DFT results

DFT-PBE run on Pb2Sn2S2TeSe [Pmm2], superlattice, 1/1 stacking finished: mean separation ⟨d⟩ between selenium and its 6 closest neighbors = 3.060 Å
DFT (r2SCAN) run on Ta2HfNbV2C4 [Pc], superlattice, 2/2 stacking finished: mean separation ⟨d⟩ between niobium and its 3 closest neighbors = 2.144 Å, mean separation ⟨d⟩ between hafnium and its 3 closest neighbors = 2.203 Å
DFT-PBEsol run on LiAg3 [I4/mmm] finished: E_f = -0.14 eV per atom
Stillinger-Weber (force field) run on Cd2ZnHgS2Se2 [P3m1], superlattice, 3/3 stacking finished: bulk modulus K = 63 GPa
DFT-PBEsol run on HfMoV2O8 [C222], superlattice, 2/2 stacking finished: net magnetic moment μ = 0.29 μB/atom
DFT (LDA) run on MoSTe, two-dimensional structure, bilayer, 180° twist, S on top of Mo (remark: doubtful) finished: IP = 3.59 eV
DFT-PBEsol run on Yb2RbTlS2Se2 [R3m], superlattice, 1/1 stacking finished: mass density = 6.777 g cm⁻³, mean nearest-neighbour distance = 2.867 Å, length of lattice vector a = 4.040 Å, c-axis lattice parameter = 44.62 Å, mean separation ⟨d⟩ between thallium and its 6 closest neighbors = 3.107 Å, mean separation ⟨d⟩ between rubidium and its 6 closest neighbors = 3.329 Å
DFT-PBE run on Mn2FeCoPt2Ni2 [P4mm], 1 + 1 superlattice finished: net magnetic moment μ = 1.68 μB/atom
RPBE run on Zn2PBr, two-dimensional structure, parallel bilayer, Br-on-Br stacking (remark: doubtful) finished: conduction band minimum below the vacuum level = 4.00 eV
DFT (LDA) run on Sn2Ge2SeSTe2 [P4mm], superlattice, 1/1 stacking (remark: doubtful: it includes the strain energy of another functional's geometry) finished: E_f = -0.24 eV per atom
PET-OMat-S (machine-learned potential) run on SnCdS2 [R-3m] finished: average volume per atom = 23.0 Å^3/atom
DFT-PBEsol run on Ag2MnCoO4 [P-6m2], superlattice, 2/2 stacking finished: E_f = -1.00 eV per atom
SCAN run on PtPdGe2 [Pmc21] finished: electronic density of states near the Fermi level (within about 0.4 eV) = 0.270 states/eV per atom
DFT-PBE run on Al3Ga3P2As4 [Pmn21], superlattice, 2/2 stacking finished: mass density = 3.979 g cm⁻³, mean nearest-neighbour distance = 2.438 Å, length of lattice vector a = 4.010 Å, lattice parameter b = 8.009 Å, c-axis lattice parameter = 16.94 Å, mean separation ⟨d⟩ between aluminum and its 4 closest neighbors = 2.448 Å
rSCAN run on TiTe2, two-dimensional structure, 180°-twisted bilayer with Te directly above non-interfacial Te finished: electronic density of states near the Fermi level (within about 0.2 eV) = 0.430 states/eV per atom
PET-OMat-S (machine-learned potential) run on CuAgPdSn [Pm], superlattice, 1/1 stacking finished: G_H = 21.24 GPa, VRH Young's modulus = 59.78 GPa, Γ-point frequency of the computational cell's topmost phonon branch = 179.3 cm-1, polycrystalline Poisson's ratio ν (Hill average) = 0.407, longitudinal sound velocity v_l (polycrystalline) = 3.705 km s⁻¹, shear sound speed (polycrystalline) = 1.468 km s⁻¹
vdW-DF-cx run on ZrCl4 [P2/c] (remark: doubtful) finished: m_e* = 2.90 m_0
PBE+D3(BJ) run on ordered ZrS0.5Se1.5 [P3m1] finished: G_H = 26.97 GPa, VRH Young's modulus = 65.31 GPa, C11 = 119.6 GPa, C12 = 24.45 GPa, C13 = 9.72 GPa, C33 = 48.51 GPa
revPBE run on Sb [P6/mmm] finished: average volume per atom = 29.5 Å^3/atom [observed: Sb (R-3m): volume = 30.14 Å³/atom (diffraction)]
DFT-PBEsol run on Ta2W2CN [P2/m] finished: calculated E_g = 0.00 eV
DFT-PBE run on ordered AlSb0.5As0.5 [P-4m2], superlattice, 1/1 stacking (remark: doubtful) finished: average electronic part of the relative permittivity = 11.51
DFT-PBE run on HfTiNb2N4 [P2/m] finished: E_f = -1.47 eV per atom
DFT (r2SCAN) run on BaSrPt2Al2 [Pmm2], superlattice, 2/2 stacking (remark: doubtful: it includes the strain energy of another functional's geometry) finished: E_f = -0.83 eV per atom
DFT-PBEsol run on PtNiSi [F-43m] finished: E_f = -0.60 eV per atom
GFN1-xTB (tight binding) run on cubic AlP finished: average volume per atom = 21.5 Å^3/atom
PBE+D3(BJ) run on InGaSTe, two-dimensional structure finished: length of lattice vector a = 3.986 Å, mean nearest-neighbour distance = 2.601 Å, vertical height h between the lowest and highest atoms = 5.076 Å
vdW-DF2 run on YCl, two-dimensional structure finished: WF = 5.00 eV
PET-OMAD-S+D3(BJ) (machine-learned potential) run on GaScAs2 [R3m] finished: average volume per atom = 24.4 Å^3/atom
DFT-PBE run on ordered Al0.5Ga0.5N [Pca21], superlattice, 2/2 stacking finished: mass density = 4.621 g cm⁻³, mean nearest-neighbour distance = 1.916 Å, length of lattice vector a = 5.495 Å, lattice parameter b = 6.347 Å, c-axis lattice parameter = 5.140 Å, mean separation ⟨d⟩ between gallium and its 4 closest neighbors = 1.970 Å
DFT-PBEsol run on SnS2, sheet, two layers, parallel, S over S finished: calculated E_g = 1.41 eV
PET-OMat-S (machine-learned potential) run on CuRuRhNiAl4 [Pm], 2 + 2 superlattice finished: average volume per atom = 13.1 Å^3/atom
PW91 run on Sc2SeTe2, sheet (remark: doubtful) finished: conduction band minimum below the vacuum level = 4.79 eV